Simulation summary

## MgSc2GeO6 (space group P-6m2)
PBEsol results
hole mass (harmonic mean over directions): 1.230 m_e

## Mo1 P2 (space group C2/m), uniaxial strain ∥ [001]: +2.4%, transverse dimensions constant
PBEsol results
density of states within about 0.2 eV of the Fermi level: 0.223 states/eV per atom
energy relative to the unstrained cell: 9.629 meV/atom
uniaxial stress, positive in tension: 8.785 GPa

## V8O15 (space group P-1)
HSE06 results
magnetic moment: 0.43 μB/atom

## Ag2 Ir5 (space group I4/mmm)
r2SCAN results
density of states within about 0.2 eV of the Fermi level: 0.746 states/eV per atom

## Fe1 Mn3 Pd4 (space group P4/mmm)
PET-OMat-S (machine-learned potential) results
remark: not the ground state
shear modulus (Hill average): 50.02 GPa
Young's modulus (Hill average): 131.7 GPa
elastic constant C11: 177.6 GPa
elastic constant C12: 58.97 GPa
elastic constant C13: 112.3 GPa
elastic constant C33: 164.4 GPa

## Al5 Cu2 (space group I4/mmm), biaxial ε∥ = -0.75%, (100) plane
r2SCAN results
lattice constant c: 25.83 Å
density: 4.343 g/cm³
mean distance to the nearest neighbour: 2.632 Å
shortest distance from Cu to its first shell of neighbours: 2.529 Å
longest distance from Cu to its first shell of neighbours: 2.804 Å
strain normal to the (100) plane: 0.638 %

## Ba2PtNiSb2 (space group P-6m2)
r2SCAN results
bulk modulus: 59 GPa

## Hf2 Pd3 Si4 (space group P-3m1)
PBEsol results
volume: 17.6 Å³/atom

## Co7 Fe2 Pt3 (space group Cm), biaxial ε∥ = -3%, (001) plane
HSE06 results
calculated band gap: 0.00 eV

## Au2 In1 Ni2 Pd1 (space group P3m1)
r2SCAN-L results
remark: doubtful: the cells may differ in a second way, such as a distortion that only some of them made, so their differences needn't come from the stated change
reflectance at 589 nm: 58.96 %
refractive index at 589 nm: 2.656
extinction coefficient at 589 nm: 3.539
refractive index at 193 nm: 1.448
extinction coefficient at 193 nm: 1.710

## O6 Se2 Zr1 (space group P-3m1)
r2SCAN results
calculated smallest direct gap: 4.555 eV

## SrCaMgIn7 (space group P-4m2)
PBEsol results
volume: 27.1 Å³/atom

## Co1 Fe1 Pt1 (space group P63/mmc)
LDA results
formation energy: -0.05 eV/atom

## Ti2Ag3 (space group I4/mmm), at 15 GPa
HSE06 results
calculated band gap: 0.00 eV

## Pb1 S3 V1 (space group Cmc21), spins antiparallel between neighbouring (100) planes
PBEsol results
density: 5.261 g/cm³
mean distance to the nearest neighbour: 2.350 Å

## filled skutterudite LaRu4Sb12, uniaxial strain ∥ [001]: +1.5%, transverse dimensions constant
r2SCAN results
calculated band gap: 0.00 eV
measured: unstrained LaRu4Sb12 (Im-3): band gap = 0 eV (a metal, no gap)